Pb3SnO6 (R-3) was studied in AM05, where its calculated Eg^dir equals 1.371 eV.

Sc2InGaO6 (P-3m1) (-3% uniaxial strain along [0001], other dimensions held) was studied in SG4, where its calculated Eg^dir equals 2.208 eV.

Within MGGAC, Al3BP3As (Pmm2) (+1% biaxial strain in the (001) plane, other dimensions held) is found to have a calculated Eg^dir of 1.613 eV.

Pd3PtAg2S6 (P-3m1) (at 8 GPa) was studied in WC (remark: doubtful: the gap is so narrow that the bands may be crossed or inverted), where its calculated Eg^dir equals 0.256 eV.

Rb2LiOCl (P4/mmm) was studied in PBEsol, where its calculated Eg^dir equals 2.205 eV.

CsSrInI6 (P312) was studied in rSCAN, where its calculated Eg^dir equals 2.269 eV.

Within r2SCAN+D3(BJ), CsRbTe (P4/nmm) is found to have a calculated Eg^dir of 2.259 eV.

Within DD-RSH-CAM, InGa2AlAs4 (I-4) is found to have a calculated Eg^dir of 1.440 eV.

Ti2Sn3C5 (R3m) was studied in MS2, where its calculated Eg^dir equals 1.711 eV.

Cu2ZnSiO4 (C2/m) was studied in LDA, where its calculated Eg^dir equals 1.785 eV.

Within HISS, alpha-PbO2-type tin dioxide is found to have a calculated Eg^dir of 4.653 eV. Experimentally, SnO2 (Pbcn) has a band gap of 3.74 eV (film, optical transmission).

Within HSE06, In2GaAlAs4 (P3m1) is found to have a calculated Eg^dir of 0.682 eV.

Within DD-r2SCANH, Pb4MgS3Se2 (I4mm) is found to have a calculated Eg^dir of 1.366 eV.

SiN2 (Pa-3) (-1.2% biaxial strain in the (001) plane) was studied in LDA, where its calculated Eg^dir equals 5.796 eV.

Within AM05, CsRb2MgCl5 (Immm) (on the lattice of CsRb2MgBr5) is found to have a calculated Eg^dir of 4.288 eV.

Sr4SnTe5 (I4/mmm) was studied in HSE06, where its calculated Eg^dir equals 1.214 eV.

IrAsTe (Pmn21) was studied in SCAN0, where its calculated Eg^dir equals 2.844 eV.

GaAlAsSb (P3m1) (-1.2% biaxial strain in the (0001) plane) was studied in r²SCAN, where its calculated Eg^dir equals 0.785 eV.

ZnMoN2 (P63/mmc) was studied in LAK, where its calculated Eg^dir equals 1.832 eV.

In2GaAlAs3P (Cm) (+2% biaxial strain in the (001) plane) was studied in DD-RSH-CAM, where its calculated Eg^dir equals 1.127 eV.

yttrium oxytelluride (I4/mmm) was studied in DD-RSH-CAM, where its calculated Eg^dir equals 3.292 eV.

Cd2ZnTe3 (P3m1) was studied in r²SCAN, where its calculated Eg^dir equals 1.166 eV.

BeZnSe2 (P3m1) (-3% uniaxial strain along [0001]) was studied in RS-DDH, where its calculated Eg^dir equals 3.619 eV.

Within HSE12s, Mg4S3Te (Cm) is found to have a calculated Eg^dir of 2.830 eV.

Ba2SSe (R3m) was studied in PBEsol, where its calculated Eg^dir equals 2.194 eV.

Within MS0, Sr2LuBiO6 (C2/m) is found to have a calculated Eg^dir of 2.381 eV.

Within HISS, GeSi3C4 (P-4m2) (-3% uniaxial strain along [001]) is found to have a calculated Eg^dir of 2.592 eV.

B2Al4P5As (P3m1) (+0.75% biaxial strain in the (0001) plane) was studied in HSE06, where its calculated Eg^dir equals 1.415 eV, its elastic strain energy equals 1.252 meV atom⁻¹ and its mean in-plane normal stress in the tension-positive convention equals 1.480 GPa.

Mg3ZnO4 (Pm-3m) (-4.5% uniaxial strain along [111], other dimensions held) was studied in r²SCAN, where its calculated Eg^dir equals 4.473 eV.

Hf2SnS2Se4 (P3m1) (+1% uniaxial strain along [11-20]) was studied in rev-vdW-DF2, where its calculated Eg^dir equals 1.292 eV.

Within r2SCAN+rVV10+SOC, Ra2SrCaBr8 (C2/m) (+3% uniaxial strain along [010]) is found to have a calculated Eg^dir of 4.687 eV.

TiSe2Br2 (C2/m) (on the lattice of ZrSe2Br2) was studied in HSE06+D3, where its calculated Eg^dir equals 1.812 eV.